Simulation summary

tantalum(IV) fluoride (TaF<sub>4</sub>) (space group I4/mmm, no. 139) by TASK => computed band-gap energy 0.00 eV
YClAt<sub>2</sub> (space group R3m, no. 160) by rev-vdW-DF2 => formation energy from the elements -1.62 eV/atom
NiTi (space group P-3, no. 147), -1% uniaxial strain along [0001] by PBEsol => average volume per atom 13.1 A^3/atom [experimental value: unstrained NiTi (P-3): volume = 13.66 Å³/atom (diffraction)]
β-acetonitrile (C2H3N) (space group Cmc21) by HSE12 => computed band-gap energy 8.69 eV
WPdNi<sub>6</sub> (space group P4/mmm, no. 123) by HSE06 => computed band-gap energy 0.00 eV
ZnSnCl<sub>6</sub> (space group P-3, no. 147) by HSE06 => ΔE relative to the R-3 configuration -10.48 meV per atom
Ba<sub>5</sub>Ni<sub>2</sub>VO<sub>10</sub> (space group I4/mmm, no. 139) by r2SCAN => computed E<sub>g</sub> sampled on the k-grid (possibly larger than the full-zone gap, set to 0 when less than 0.1 eV) 0.00 eV
Y3TiSn2N2 (space group P3m1) by r2SCAN => formation energy from the elements -1.21 eV/atom